According to OFR2, NbNi2Zn [No. 123] has a computed band-gap energy of 0.00 eV.
At the HSE12s level, SnPtS2Te2 [No. 10] (-3.6% axial strain in the [100] direction) shows a computed band-gap energy of 0.35 eV.
At the sX-LDA level, ZrTiPt2Si2 [P-4m2] shows a computed band-gap energy of 1.17 eV.
At the r2SCAN+SOC level, ZrCu2Ni2Ga [No. 44] ((001) in-plane biaxial strain of +0.5%) shows a computed band-gap energy of 0.00 eV.
According to HSE06, CaPtPb2O6 [No. 65] (+1.5% axial strain in the [100] direction) has a computed band-gap energy of 0.00 eV.
At the evGW0@PBEsol level, Ga4BAs3Sb2 [No. 8] shows a computed band-gap energy of 0.88 eV.
According to mBEEF, BeZn3Se3Te [No. 160] has a computed band-gap energy of 1.45 eV.
At the B3LYP level, Sr3S2Se [No. 164] shows a computed band-gap energy of 3.70 eV.
At the LAK level, TiMoC [No. 8] shows a computed band-gap energy of 0.00 eV.
According to HISS+SOC, Pb2CdI6 [P-31m] has a computed band-gap energy of 2.76 eV.
According to r2SCAN+SOC, MoCo2Au2 [No. 164] has a computed band-gap energy of 0.00 eV.
At the HSE06 level, ScSbSe [No. 129] (+4.5% axial strain in the [001] direction) shows a computed band-gap energy of 0.00 eV.
In the lab, LiInS2 (Pna21) shows a band gap of 3.6 eV. According to HSE06, LiInS2 [No. 164] has a computed band-gap energy of 2.91 eV.
When Ga0.8Al0.2N (alloy, wurtzite, P63mc) is measured, the band gap is 3.88 eV (film, 295 K, optical transmission). At the HSE06 level, ordered Ga0.8Al0.2N [No. 119] shows a computed band-gap energy of 3.46 eV.
According to LDA, BaSrAl4S4Se4 [No. 21] (pressure: 4 GPa) has a computed band-gap energy of 3.24 eV.
At the HSE06 level, Na3InI2Cl4 [P-1] (+3% biaxial strain in the (001) plane) shows a computed band-gap energy of 3.09 eV.
At the LDA level, Y3BiS4Se2 [No. 6] shows a computed band-gap energy of 1.81 eV.
At the PBEsol+DMFT level, Mg2CoZn3 [No. 166] shows a computed band-gap energy of 0.00 eV.
At the HISS level, Lu2C3N6 [No. 155] shows a computed band-gap energy of 5.51 eV.
At the HSE06 level, ordered Zn0.5Hg0.5S [No. 31] ((001) in-plane biaxial strain of -1.5%) shows a computed band-gap energy of 1.50 eV.
At the HSE06+D3(BJ) level, ordered Zr0.5Ti0.5Te2 [No. 10] (under biaxial strain of +2.4% in the (100) plane, other dimensions fixed) shows a computed band-gap energy of 0.00 eV.
In experiments on SnSSe (alloy, P-3m1), the band gap is 1.59 eV (nanostructure, diffuse reflectance). At the HSE06 level, SnSSe [I212121] (on the lattice of GeSSe) shows a computed band-gap energy of 2.39 eV.
According to r2SCAN, Cu2CdZrS2Se2 [No. 42] has a computed band-gap energy of 1.13 eV.
According to HSE06, Ga6P5Sb [No. 156] has a computed band-gap energy of 0.28 eV.